Computed values

At the PET-OMat-S+D3(BJ) (machine-learned potential) level, BaTiP2S8 (space group P-3) (+1.5% biaxial strain in the (0001) plane) shows a V/N of 21 A^3/atom.
In experiments on unstrained NiGe (Pnma), the volume is 13.40 Å³/atom (diffraction). According to SevenNet-0 (machine-learned potential), MnP-type nickel monogermanide (-1.5% uniaxial strain parallel to [010]) has a V/N of 14 A^3/atom.
When CO2 (Pa-3) at ambient pressure is measured, the volume is 14.82 Å³/atom (150 K, diffraction). According to MACE-MPA-0+D3(BJ) (machine-learned potential), carbon dioxide (space group R-3m) (at p = 6 GPa) has a V/N of 12 A^3/atom.
At the r2SCAN+D3(BJ) level, ScTiZr6Cu4 (space group I4mm) shows a V/N of 18 A^3/atom.
According to DFT-r2SCAN, EuCoGe3 (space group I4mm) has a V/N of 18 A^3/atom.
At the DFT-PBEsol level, Si3Ge2Sn (space group P3m1) (-1.6% uniaxial strain parallel to [0001]) shows a V/N of 23 A^3/atom.
At the r2SCAN+SOC level, Nb8Au (space group I4/mmm) shows a V/N of 18 A^3/atom.
As measured, unstrained PtTi (Pm-3m) has a volume of 16.26 Å³/atom (diffraction). According to MACE-MPA-0 (machine-learned potential), B19 PtTi (space group Pmma) ((001) plane strained biaxially by -2%) has a V/N of 15 A^3/atom.
According to DFT-HSE06, PtNiB2 (space group Pmn21) has a V/N of 10 A^3/atom.
As measured, unstrained SiO2 (P3221) has a volume of 12.55 Å³/atom (diffraction). According to HISS, silicon dioxide (space group I-42d) (+3% uniaxial strain parallel to [110]) has a V/N of 16 A^3/atom.
At the DFT-PBEsol level, In2AgAsS2 (space group I-4m2) (at p = 2 GPa) shows a V/N of 25 A^3/atom.
According to r2SCAN+SOC, AlSn2MgSr (space group I-4m2) has a V/N of 27 A^3/atom.
At the OFR2 level, AlAg4Sc (space group F-43m) shows a V/N of 18 A^3/atom.
According to r2SCAN+SOC, MoWVSi6 (space group Fmm2) has a V/N of 13 A^3/atom.
At the DFT-PBEsol level, ordered In0.5Ga0.5P0.75As0.25 (space group Cmm2) shows a V/N of 23 A^3/atom.
At the DFT-r2SCAN level, PbCl2F (space group I4/mmm) shows a V/N of 32 A^3/atom.
At the HSE12 level, SiGe5Sb8 (space group Cc) shows a V/N of 31 A^3/atom.
According to optB88-vdW, Al3NiRh2 (space group P4/mmm) has a V/N of 13 A^3/atom.
As measured, Ni3S2 (R32) has a volume of 13.60 Å³/atom (diffraction). According to DFT (LDA), heazlewoodite (nickel subsulphide) has a V/N of 12 A^3/atom.
According to HSEsol, AgCu3Rb2Fr2Te4 (space group Cm) has a V/N of 33 A^3/atom.
At the DFT-r2SCAN level, MoW4Nb (space group C2/m) shows a V/N of 16 A^3/atom.
At the DFT-r2SCAN level, LaPd2GeSi (space group I4mm) shows a V/N of 19 A^3/atom.
According to DFT (LDA), SnAg4Sb (space group P4/mmm) has a V/N of 19 A^3/atom.
According to EAM (force field), AuNi4 (space group C2/m) has a V/N of 12 A^3/atom.